First-principles data

## PbBr2 [Fm-3m]
DFT-r2SCAN results
volume: 33.4 Å³ per atom
experiment: PbBr2 (Pnma): volume 30.32 Å³/atom (diffraction)

## TlRh2P2 [I4/mmm]
DFT-r2SCAN results
formation energy: -0.55 eV per atom

## BiPdPa [F-43m]
r²SCAN+rVV10 results
volume: 25.1 Å³ per atom

## RbBr3 [P21]
r²SCAN+rVV10 results
volume: 35.2 Å³ per atom

## CrSeBr [P42/mmc]
DFT-r2SCAN results
density: 4.92 g/cm³
energy above competing phases: 28 meV/atom
cohesive energy: 3.38 eV/atom

## calcite-type InBO3 [R-3c], temperature: 300, bands: hse06, carriers: holes, doping: 19
strained cells' stresses (r²SCAN) results
longitudinal modulus, as AMSET was given it: 277 GPa

## MgNiGa2 [Cmcm]
DFT-r2SCAN results
volume: 15.2 Å³ per atom

## Rh5Sr2B4 [Fmmm]
PBEsol with the coupling to phonons results
Sommerfeld coefficient γ: 18.65 mJ/(mol K²)

## NaBa2Tl9 [P4/mmm]
DFT-PBEsol results
formation energy: -0.22 eV per atom

## NbCsN2 [I-42d]
DFT-r2SCAN results
computed band gap: 2.05 eV

## α-MoHg2O4 [C2/c]
r²SCAN+D4 results
formation energy: -1.40 eV per atom

## Be2Os(CN)6 [Immm]
r²SCAN+rVV10 results
density: 2.15 g/cm³
energy above competing phases: 186 meV/atom
cohesive energy: 6.26 eV/atom